Computed values

Within DFT (r2SCAN), ScNiB₄ (Pbam) is found to have a cell volume per atom of 8.7 Å³/atom.

LiBiSeI₂ (P3c1) was studied in r²SCAN+rVV10, where its cell volume per atom equals 34.3 Å³/atom.

Hg2ZnGeTe4 (I-42m) was studied in r²SCAN+rVV10, where its cell volume per atom equals 33.7 Å³/atom.

CuMoO₄-III (P1̄) was studied in r²SCAN+U, where its cell volume per atom equals 11.1 Å³/atom. As measured, it has a volume of 11.13 Å³/atom (diffraction).

Within DFT (r2SCAN), Hf8O15F2 (P-1) is found to have a cell volume per atom of 11.6 Å³/atom.

Within DFT (r2SCAN), VPt8 (I4/mmm) is found to have a cell volume per atom of 15.0 Å³/atom.

Within DFT (r2SCAN), SrMnTeO₆ (P312) is found to have a cell volume per atom of 13.5 Å³/atom.

Ba₄PdSe₃ (P6̄m2) was studied in r²SCAN+rVV10, where its cell volume per atom equals 35.3 Å³/atom.

Within r²SCAN+rVV10, Ge₃Mo₂O₁₂ (C2/c) is found to have a cell volume per atom of 10.4 Å³/atom.

Within DFT (r2SCAN), Sr₂Zr₂V₂O₁₁ (R32) is found to have a cell volume per atom of 15.8 Å³/atom.

Within DFT (r2SCAN), CdBeTe₂ (Pna2₁) is found to have a cell volume per atom of 28.2 Å³/atom.

Within r²SCAN+rVV10, In4S3Cl3 (P-31m) is found to have a cell volume per atom of 26.8 Å³/atom.